DFT results

Formula	Symmetry	System	Method	Result	lab value
Tl₃In₂O₁₀H₅	Pm	-	r2SCAN+rVV10	shear modulus 47 GPa; Young's modulus 125 GPa	-
W₂TaGe	P4₂/n	-	r²SCAN	volume 16 Å³/atom	-
CoHf₂SrP₄	Cmcm	-	r²SCAN	net magnetic moment 0.0 μB/atom	-
Ga2TiS5	P-1	-	r2SCAN+rVV10	volume 21 Å³/atom	-
ZrZnTe₃	C2/m	-	r2SCAN+rVV10	volume 31 Å³/atom	-
CuI	P4₂/m	-	r²SCAN	volume 30 Å³/atom	CuI (F-43m): volume = 27.74 Å³/atom (diffraction)
Bi2SnSb2Se4	P-3m1	start: HSE06	G₀W₀@HSE06 with spin-orbit coupling	margin of the class by G0W0 0.67 eV; inversion energy by G0W0 (negative if inverted) -0.82 eV; lasting inversion energy by G0W0 -0.67 eV	-
Cu3RuO4	P-1	-	r²SCAN	density 6.49 g/cm³; energy above competing phases 69 meV/atom; cohesive energy 4.43 eV/atom; states at Fermi level 0.12 per eV per atom	-
Ag₅SbPON	P1	-	r2SCAN+rVV10	volume 17 Å³/atom	-
Ag2NbSbO6	C2/m	-	SCAN	net magnetic moment 0.0 μB/atom	-
CoCrP	Pnma	-	r²SCAN	bulk modulus 175 GPa	-
ThC	C2/m	-	r²SCAN	density 10.26 g/cm³; cohesive energy 7.15 eV/atom; states at Fermi level 0.20 per eV per atom	ThC (NaCl type, Fm-3m): density = 10.67 g/cm³ (x-ray); ThC (cubic, Fm-3m): cohesive energy = 7.35 eV per atom (atomization energy from thermochemical data at 298 K)
ZrOS	Pnma	-	r²SCAN	shear modulus 63 GPa; Young's modulus 157 GPa	-
ScVTe2	P-3m1	(20-21) surface	r2SCAN+rVV10	surface energy 0.8 J/m2	-
Sr₃LuB₃O₉	R-3	-	HSE06	volume 13 Å³/atom	-
WHf₂O₇	P1	-	r2SCAN+rVV10	volume 12 Å³/atom	-